## Ge$_{3}$Sn$_{5}$ [R3m, no. 160]
MACE-MPA-0 (machine-learned potential) results
lowest optical phonon at the zone centre (negative if imaginary): 24.53 cm⁻¹

## TaW$_{7}$ [P4/mmm, no. 123]
PET-OMAD-S (machine-learned potential) results
lowest optical phonon at the zone centre (negative if imaginary): 125.0 cm⁻¹

## Au$_{3}$N (gold(I) nitride) [Pm$\bar{3}$m, no. 221]
MN15-L results
mean electron mass: 0.31 m_e

## HfZr2S2Se4 [P3m1]
r2SCAN+D3(BJ) results
remark: without LO-TO splitting
top optical phonon: 323 cm-1

## Be$_{3}$MgS$_{2}$Se$_{2}$ [R3m, no. 160]
GGA-PBEsol results
volume: 17.4 Å³/atom

## Cd$_{2}$CuO$_{4}$Zn [P$\bar{4}$2m, no. 111]
r²SCAN results
remark: doubtful: it relaxed to a cell whose proportions differ from the given one's by over 8%
shear modulus (Hill average): 24.99 GPa
Young's modulus (Hill average): 68.82 GPa
highest zone-centre vibration of the computed cell: 562.9 cm⁻¹
largest spin moment on one atom: 0.656 μB
energy of mixing from Cd3ZnO4 and Cu3ZnO4 in the P-43m structure: 2.417 meV/atom
Poisson's ratio (Hill average): 0.377

## Al$_{2}$Ga$_{2}$SeTe$_{5}$ [Cm, no. 8]
MACE-MPA-0+D3(BJ) (machine-learned potential) results
energy of formation: -0.39 eV/atom

## AuBr$_{3}$Cs$_{3}$Rb [Amm2, no. 38]
optB86b-vdW results
remark: doubtful: it includes the strain energy of another functional's geometry
energy of mixing from Cs4AuBr3 and Rb4AuBr3 in the Cmmm structure: 3.648 meV/atom

## CuKS [Pnma, no. 62]
rev-vdW-DF2 results
remark: doubtful: it includes the strain energy of another functional's geometry
energy of formation: -0.80 eV/atom

## Cl$_{7}$RbSc$_{2}$ [Cmmm, no. 65]
DD-PBE0 results
calculated smallest direct gap: 5.013 eV

## Mg$_{2}$Pd [I4/mmm, no. 139], on the lattice of Ti2Pd
optB86b-vdW results
density of states within about 0.2 eV of the Fermi level: 0.335 states/eV per atom
mean Fermi velocity: 8.451 10⁵ m/s

## As$_{2}$Ga$_{4}$SeSn [I$\bar{4}$2m, no. 121]
SevenNet-l3i5+D3(BJ) (machine-learned potential) results
shear modulus (Hill average): 15.71 GPa
Young's modulus (Hill average): 43.40 GPa
elastic constant C11: 79.97 GPa
elastic constant C12: 54.80 GPa
elastic constant C13: 51.32 GPa
elastic constant C33: 72.99 GPa

## Pb$_{3}$S$_{3}$SeSn [Pmmm, no. 47]
r²SCAN results
density: 7.076 g/cm³
mean distance to the nearest neighbour: 2.968 Å
lattice constant a: 4.232 Å
lattice constant b: 5.999 Å
lattice constant c: 8.461 Å
mean distance from Pb to its 6 nearest neighbours: 3.002 Å

## BiSeI (bismuth selenoiodide) [C2/m, no. 12]
HSE06+D3(BJ) results
volume: 31.0 Å³/atom
experimental value: BiSeI (Pnma): volume = 32.34 Å³/atom (293 K, diffraction)

## Ba$_{2}$Br$_{5}$SbSr$_{2}$ [Immm, no. 71]
EV93 results
mean electronic relative permittivity: 3.938
long-wavelength refractive index (mean over directions): 1.984

## Al$_{2}$NP [P3m1, no. 156], -0.8% biaxial strain in the (11-20) plane
r²SCAN results
lowest optical phonon at the zone centre (negative if imaginary): 158.9 cm⁻¹

## rhombohedral double perovskite Ba$_{2}$BiO$_{6}$Ta
optB88-vdW results
volume: 16.2 Å³/atom

## CdAl2Se4 [Cccm]
MACE-MPA-0 (machine-learned potential) results
energy of formation: -0.67 eV/atom

## AgCu2SbTe4 [I-42m], +1.5% biaxial strain in the (110) plane, other dimensions held
HSE results
remark: doubtful
calculated band gap: 0.28 eV

## AgGeSiAs2P [P1]
SG4 results
density of states within about 0.4 eV of the Fermi level: 0.195 states/eV per atom
energy of mixing from AgGeSiP3 and AgGeSiAs3 in the Cm structure: 7.796 meV/atom

## Ca$_{2}$GaInN$_{2}$ [P4mm, no. 99], at 6 GPa
HSE results
remark: without LO-TO splitting
top optical phonon: 748 cm-1

## RbIO$_{3}$ (rubidium iodate) [R3m, no. 160]
GW (G0W0 from PBE) results
calculated smallest direct gap: 4.654 eV
experimental value: band gap = 4.0 eV (powder)

## HfSi$_{2}$Ta$_{2}$Zr [Cm, no. 8]
GGA-PBEsol results
remark: without LO-TO splitting
top optical phonon: 400 cm-1

## BiLaLi$_{2}$S$_{2}$Se$_{2}$ [P2/m, no. 10]
r²SCAN results
volume: 23.9 Å³/atom